{"formula": "In2Ga2AlN5", "sg": "Imm2", "xc": "DFT (PBEsol)", "volume [Å³/atom]": 12.7}
{"formula": "wurtzite zinc monoxide", "case": "at 2 GPa", "xc": "rigid-ion Morse (force field)", "volume [Å³/atom]": 11.5, "experimental value": "ZnO (P63mc) at ambient pressure: volume 11.90 Å³/atom (293 K, diffraction)"}
{"formula": "yttrium(III) phosphide (YP)", "sg": "Fm-3m, No. 225", "xc": "r2SCAN meta-GGA", "volume [Å³/atom]": 22.9, "experimental value": "volume 22.69 Å³/atom (diffraction)"}
{"formula": "CrFeB4", "sg": "P-6m2, No. 187", "case": "+1% uniaxial strain along [1-100]", "xc": "PET-OMat-S (machine-learned potential)", "volume [Å³/atom]": 7.9}
{"formula": "CuGaBS4", "sg": "I-4", "xc": "DFT (PBE)", "volume [Å³/atom]": 17.8}
{"formula": "FeB4", "sg": "Pnnm", "xc": "DFT (PBEsol)", "volume [Å³/atom]": 7.0, "experimental value": "volume 7.28 Å³/atom (diffraction)"}
{"formula": "Hf2TiNbN4", "sg": "Pmn2_1, No. 31", "case": "-1% biaxial strain in the (001) plane", "xc": "rSCAN", "volume [Å³/atom]": 10.6}
{"formula": "MgCd2HgSe4", "sg": "Amm2, No. 38", "xc": "DFT (PBE)", "volume [Å³/atom]": 29.3}
{"formula": "Ti2Rh3Co3", "sg": "P-4m2", "case": "+1% biaxial strain in the (001) plane", "xc": "CHGNet 0.3.0 (machine-learned potential)", "volume [Å³/atom]": 13.2}
{"formula": "β-indium triiodide", "xc": "rev-vdW-DF2", "volume [Å³/atom]": 43.5}
{"formula": "SnSi3C2Ge2", "sg": "Pm, No. 6", "xc": "r2SCAN meta-GGA", "volume [Å³/atom]": 15.6}
{"formula": "Cd7S6Se", "sg": "R3m, No. 160", "xc": "Stillinger-Weber (force field)", "volume [Å³/atom]": 25.2}
{"formula": "γ-trisilicon tetranitride", "sg": "Fd-3m, No. 227", "xc": "PET-OMAD-S (machine-learned potential)", "volume [Å³/atom]": 8.3, "experimental value": "Si3N4 (P63/m): volume 10.42 Å³/atom (diffraction)"}
{"formula": "FeSb3", "sg": "Im-3", "xc": "DFT (PBE)", "volume [Å³/atom]": 24.2}
{"formula": "pyrite-type RuS2", "sg": "Pa-3", "xc": "PET-MAD-S 1.6 (machine-learned potential)", "volume [Å³/atom]": 15.0, "experimental value": "volume 14.72 Å³/atom (diffraction)"}
{"formula": "B20 CoSi", "sg": "P213", "xc": "DFT (PBE)", "volume [Å³/atom]": 10.9}
{"formula": "cubic lanthanum aluminium oxide", "xc": "LAK", "volume [Å³/atom]": 11.1, "experimental value": "volume 11.08 Å³/atom (diffraction)"}
{"formula": "Nb3Mo3C4", "sg": "P4mm", "case": "-0.8% biaxial strain in the (001) plane", "xc": "MACE-MPA-0 (machine-learned potential)", "volume [Å³/atom]": 12.3}
{"formula": "ordered Hf0.5Ti0.5O2", "sg": "I4_1/a, No. 88", "xc": "revPBE", "volume [Å³/atom]": 11.1}
{"formula": "Th2CeO6", "sg": "Immm, No. 71", "case": "+0.8% uniaxial strain along [001]", "xc": "r2SCAN meta-GGA", "volume [Å³/atom]": 14.3}
{"formula": "SiCO4", "sg": "P2_1, No. 4", "case": "+1.6% biaxial strain in the (010) plane", "xc": "DFT (PBEsol)", "volume [Å³/atom]": 11.0}
{"formula": "HfNbC2", "sg": "C2/c", "xc": "DFT (PBE)", "volume [Å³/atom]": 11.8}
{"formula": "Ti4NbN5", "sg": "I4/m", "case": "-3% biaxial strain in the (001) plane", "xc": "DFT (PBE)", "volume [Å³/atom]": 9.4}
{"formula": "ordered W0.5Mo1.5N", "sg": "C2/m, No. 12", "xc": "DFT-LDA", "volume [Å³/atom]": 11.7}
{"formula": "wurtzite cadmium(II) telluride", "sg": "P6_3mc, No. 186", "xc": "DFT-LDA", "volume [Å³/atom]": 33.6, "experimental value": "CdTe (F-43m): volume 34.01 Å³/atom (diffraction)"}
{"formula": "NbW3", "sg": "Cmmm, No. 65", "case": "-3% biaxial strain in the (001) plane", "xc": "PW91", "volume [Å³/atom]": 16.1}
{"formula": "tellurium(IV) fluoride (TeF4)", "sg": "P2_12_12_1, No. 19", "xc": "MACE-MPA-0+D3(BJ) (machine-learned potential)", "volume [Å³/atom]": 16.1, "experimental value": "volume 16.07 Å³/atom (diffraction)"}
{"formula": "GeSiCSn", "sg": "P3m1, No. 156", "case": "at 1 GPa", "xc": "rev-vdW-DF2", "volume [Å³/atom]": 18.2}
{"formula": "Fe2CoNi", "sg": "P2/m, No. 10", "case": "+2% uniaxial strain along [010]", "xc": "PET-OMat-S (machine-learned potential)", "volume [Å³/atom]": 11.4}
{"formula": "ZrTiGe2", "sg": "R-3m", "xc": "DFT-LDA", "volume [Å³/atom]": 17.8}
{"formula": "Li2Fe3TeO8", "sg": "P63mc", "case": "at 1.5 GPa", "xc": "SevenNet-0 (machine-learned potential)", "volume [Å³/atom]": 10.9}
{"formula": "Hf2ZrTi3H6", "sg": "Pm, No. 6", "case": "+2.4% uniaxial strain along [001]", "xc": "SevenNet-0 (machine-learned potential)", "volume [Å³/atom]": 11.5}